Computed values

When InAs in P63/mmc is calculated with SCAN+rVV10, the cell volume per atom is 23.0 Å³ per atom. Experiment gives InAs (F-43m) a volume of 27.79 Å³/atom (diffraction).

When Ti₃Te₄ in C2/m, No. 12 is calculated with PET-OMat-S (machine-learned potential), the cell volume per atom is 24.4 Å³ per atom.